Benchmark for C4H12B10O4 (P-1)

Volume. Experiment gives 9.67 Å³/atom (153 K, diffraction). Calculations give 9.15 Å³/atom with r2SCAN+rVV10.